{"compound": "MgCrF₅", "space_group": "C2/c", "system": "moments aligned in the same direction", "method": "WC", "computed band gap [eV]": 1.35}
{"compound": "AgAu₂AsTe₄", "space_group": "I4̄2m", "method": "PBEsol", "mean atomic volume [Å³ per atom]": 30.2}
{"compound": "beryllium sulphide", "space_group": "P4₂/mnm", "method": "BEEF-vdW", "mean atomic volume [Å³ per atom]": 15.2}
{"compound": "MgCo2Ge", "space_group": "P4/mmm", "method": "PBEsol", "E_form [eV per atom]": -0.14}
{"compound": "IrGe", "space_group": "P6₃/mmc", "method": "PET-OMAD-S (machine-learned potential)", "arithmetic mean of the Voigt and Reuss shear moduli [GPa]": 55.67, "VRH Young's modulus [GPa]": 152.7, "total energy with respect to the Pnma structure [meV atom⁻¹]": 56.62, "polycrystalline Poisson's ratio ν (Hill average)": 0.372, "polycrystalline longitudinal sound velocity [km s⁻¹]": 4.449, "transverse sound velocity vt of the polycrystalline aggregate [km s⁻¹]": 2.010}
{"compound": "V₃NbHf₂N₆", "space_group": "P3m1", "method": "PBEsol", "E_form [eV per atom]": -1.41}
{"compound": "elemental tin", "space_group": "R3̄m", "measured": "Sn (I41/amd): volume = 27.06 Å³/atom (298 K, diffraction)", "method": "HSE06", "mean atomic volume [Å³ per atom]": 27.1}
{"compound": "CaAu₃Ga", "space_group": "I4mm", "method": "PBEsol", "mean density of states in a window of roughly ±0.2 eV centred on EF [states/eV per atom]": 0.377}
{"compound": "Ba₂ZnHgO₄", "space_group": "P2/m", "method": "PBEsol", "a-axis lattice constant [Å]": 6.666, "unit-cell parameter b [Å]": 4.088, "cell length c [Å]": 7.085, "ρ [g cm⁻³]": 5.556, "⟨dNN⟩ [Å]": 2.053, "conventional unit cell angle β [°]": 110.6}
{"compound": "Pd₃Co₂In₂", "space_group": "C2/m", "system": "(100)-plane biaxial strain: -1.5%", "method": "PBEsol", "magnetic moment per atom [μB/atom]": 0.44}
{"compound": "ZnCdHg₄S₂Se₄", "space_group": "Cm", "method": "r2SCAN", "remark": "doubtful: the gap is so narrow that the bands may be crossed or inverted", "computed band gap [eV]": 0.13}
{"compound": "KScSiSe2S2", "space_group": "P21", "method": "mBJ", "computed band gap [eV]": 2.62}